First-principles data

BaTiP2 [R-3m] (constrained to the BaHfP2 lattice) was studied in PET-OMat-S (machine-learned potential), where its elastic constant C44 equals 41.07 GPa, its Poisson's ratio (Hill average) equals 0.229, its longitudinal speed of sound in a polycrystal equals 4.834 km/s, its transverse speed of sound in a polycrystal equals 2.865 km/s and its elastic Debye temperature equals 324.3 K.

HfNb3N2 [P4mm] was studied in r²SCAN, where its density of states within about 0.2 eV of the Fermi level equals 0.635 states/eV per atom, its shear modulus (Hill average) equals 104.6 GPa, its Young's modulus (Hill average) equals 270.3 GPa, its elastic constant C11 equals 340.7 GPa, its elastic constant C12 equals 105.0 GPa and its elastic constant C13 equals 171.8 GPa.

ScHSSe [Cmc2_1] (+3% biaxial (010) strain at constant perpendicular cell length) was studied in rev-vdW-DF2 (remark: doubtful), where its hole mass (harmonic mean over directions) equals 0.539 m_e.

Within DD-RSH-CAM, ZnCdHg4Se2Te4 [C2] is found to have a theoretical band gap of 1.92 eV.

Within r²SCAN, Ga6As3P2Sb [Cm] ([001] axis strained uniaxially by +2%) is found to have a lattice constant a of 6.960 Å, a lattice constant b of 11.97 Å, a lattice constant c of 7.146 Å, a density of 4.909 g/cm³, a mean distance to the nearest neighbour of 2.432 Å and a shortest distance from As to its first shell of neighbours of 2.369 Å.

Within rev-vdW-DF2, V2Nb2S5Se3 [Pm] is found to have a density of states within about 0.4 eV of the Fermi level of 0.596 states/eV per atom, a spin polarisation near the Fermi level of 11.04 % and a largest spin moment on one atom of 0.807 μB.

Cd5MgS5Se [Cm] was studied in HSE06@PBE, where its theoretical band gap equals 2.13 eV.

Within r²SCAN, ordered BeZn0.5Hg2.5S4 [C2] is found to have a hole mass (harmonic mean over directions) of 0.314 m_e.

NaCdI3 [R-3] was studied in LDA (remark: doubtful), where its hole mass (harmonic mean over directions) equals 0.878 m_e.

Within HISS, FePd3Au [Cmcm] is found to have a net magnetic moment of 0.78 μB per atom.

Within HSE06, Sc2YAlO6 [R-3] is found to have a theoretical band gap of 6.10 eV.

ordered MgSnP0.5As1.5 [Cc] was studied in HSE06, where its theoretical band gap equals 0.25 eV.

Within LDA (VWN), CsTmS2 [R-3m] is found to have a largest spin moment on one atom of 1.629 μB.

Ba3IrO6 [C2/m] (ε_biax = -2.4% in the (010) plane) was studied in r²SCAN, where its volume equals 16.5 Å³ per atom.

Within r²SCAN, ordered Sr0.25Ca1.75Ni [P1] is found to have a density of states within about 0.4 eV of the Fermi level of 0.786 states/eV per atom.

C20H14S2 [P2_1/c] (under 4 GPa pressure) was studied in PBEsol+D3(BJ), where its theoretical smallest direct gap equals 0.825 eV.

Within PET-OMat-S (machine-learned potential), Ca2IrZnC [P4/mmm] (remark: without LO-TO splitting) is found to have a highest zone-center phonon frequency of 763 cm⁻¹.

CsGaSe3 [Cc] was studied in HSE06 (remark: doubtful: the k-points may have missed a band edge, or a crossing of bands), where its theoretical band gap equals 2.85 eV. When CsGaSe3 (P21/c) is measured, the optical gap is 2.17 eV (at an unstated temperature, by diffuse reflectance, on a powder).

RbAlHf2O6 [P4/mmm] was studied in GGA-PBEsol, where its shear modulus (Hill average) equals 86.21 GPa, its Young's modulus (Hill average) equals 219.1 GPa, its elastic constant C11 equals 332.6 GPa, its elastic constant C12 equals 93.87 GPa and its elastic constant C13 equals 46.56 GPa.

Within PET-OMAD-S (machine-learned potential), CsGaTe2 [Ama2] is found to have a formation energy of -0.67 eV per atom.

CsRbSn2O3 [R-3m] (applied [1-100]–[0001] shear of +2.4%) was studied in HSE06, where its theoretical smallest direct gap equals 1.825 eV, its hole mass (harmonic mean over directions) equals 0.272 m_e, its energy relative to the unstrained cell equals 0.623 meV/atom and its shear stress equals 0.331 GPa.

MnNi5Fe2 [I4/mmm] (-3% biaxial strain in the (001) plane) was studied in TM, where its net magnetic moment equals 1.42 μB per atom.

Within r²SCAN, Pd4In3 [R-3] (+2.25% uniaxial strain along [1-100], other dimensions held) is found to have a density of states within about 0.4 eV of the Fermi level of 0.347 states/eV per atom, an energy relative to the unstrained cell of 4.417 meV/atom and a uniaxial stress, positive in tension of 3.409 GPa.

Within r²SCAN, Al5PtPd2 [I4/mmm] (constrained to the Al5PtNi2 lattice) is found to have an elastic constant C33 of 292.5 GPa, an elastic constant C44 of 113.9 GPa, a Poisson's ratio (Hill average) of 0.323, a longitudinal speed of sound in a polycrystal of 6.502 km/s, a transverse speed of sound in a polycrystal of 3.322 km/s and an elastic Debye temperature of 468.2 K.

Ta2NbGa2 [P4/mbm] was studied in PET-OMat-S (machine-learned potential) (remark: without LO-TO splitting), where its highest zone-center phonon frequency equals 295 cm⁻¹.

NbRu2Zn [Fm-3m] was studied in r²SCAN, where its formation energy equals -0.33 eV per atom.

A freestanding sheet of BiSbTe3 was studied in GGA-PBEsol, where its ionization potential equals 5.13 eV.

Within r²SCAN, MnFeRhGe [F-43m] is found to have a volume of 12.6 Å³ per atom.

Within r²SCAN+SOC, cesium uranyl chloride [C2/m] (ε_biax = +1.5% in the (010) plane) is found to have an energy relative to the unstrained cell of 1.077 meV/atom and a mean in-plane stress, positive in tension of 0.383 GPa.

CuCr4AlSe8 [F-43m] (+2% uniaxial strain along [110], other dimensions held) was studied in HSE06, where its net magnetic moment equals 0.86 μB per atom.

KTlPb2Br6 [R3] was studied in r²SCAN, where its volume equals 38.5 Å³ per atom.

Fe7Pt2Co5 [P4/mmm] was studied in LDA (remark: doubtful: it includes the strain energy of another functional's geometry), where its formation energy equals 0.02 eV per atom.